First-principles data

L12 YPt₃ in Pm3̄m, compare: elements by DFT (PBE) => equilibrium volume V_0 (GGA-PBE) 17.52 Å3/atom, PBE formation energy -0.988 eV per atom [experiment: volume 16.93 Å³/atom (diffraction), formation enthalpy -347.6 kJ/mol (direct synthesis calorimetry)]
LaPt₃ in Pm3̄m, compare: elements by DFT (PBE) => equilibrium volume V_0 (GGA-PBE) 19.00 Å3/atom, PBE formation energy -0.825 eV per atom [experiment: volume 16.91 Å³/atom (diffraction)]